At the DFT (PBE) level, ZrTaTi2Si4 in Fmmm shows a DOS near EF (about ±0.4 eV) of 0.555 states/eV per atom.
According to PET-OMAD-S (machine-learned potential), CaZn2BiSb in Pmmm, orthorhombic has a cell volume per atom of 28 A^3/atom.
At the DFT (PBEsol) level, L21 TiFe2Sn (-1.5% biaxial strain in the (001) plane) (remark: without LO-TO splitting) shows a highest phonon wavenumber at q = 0 (without LO–TO splitting) of 286 cm^-1.
At the PET-MAD-S 1.6 (machine-learned potential) level, GaAlBSb3 in P3m1, trigonal (remark: without LO-TO splitting) shows a highest phonon wavenumber at q = 0 (without LO–TO splitting) of 536 cm^-1.
According to PET-OMat-S (machine-learned potential), InBSb2 in P3m1 has a bulk modulus of 45 GPa.
According to RPBE, Zr2VRu3Si3 in Amm2, orthorhombic (+5.4% shear strain between [100] and [010]) has a net magnetic moment μ of 0.2 μB/atom.
At the DFT (PBE) level, Lu4RuCo6Ge6 in Im-3m, cubic shows a net magnetic moment μ of 0.0 μB/atom.
According to DFT (PBEsol), YScIn2N4 in R-3m (-3% uniaxial strain along [11-20]) has a strain energy per atom of 10.89 meV atom⁻¹ and an axial stress under uniaxial loading (tensile positive) of -9.455 GPa.
At the DFT (r2SCAN) level, YZnGaO4 in R3m, rhombohedral (+1.6% biaxial strain in the (10-10) plane) shows a calculated Eg of 2.8 eV.
According to SevenNet-l3i5 (machine-learned potential), LiCuMn4S8 in F-43m, cubic has a Hill shear modulus of 23.55 GPa, an E_VRH of 64.20 GPa, a second-order elastic constant C11 of 101.9 GPa, a second-order elastic constant C12 of 66.06 GPa and a second-order elastic constant C44 of 28.26 GPa.
At the DFT (PBEsol) level, V2O3 in Ia-3, cubic shows a cell volume per atom of 10 A^3/atom. In the lab, V2O3 (R-3c) shows a volume of 9.91 Å³/atom (diffraction).
According to DFT (PBEsol), Ba2Hf2P3Br3 in P-6m2, hexagonal (on the lattice of Ba2Hf2P3Cl3) has a DOS near EF (about ±0.2 eV) of 0.273 states/eV per atom.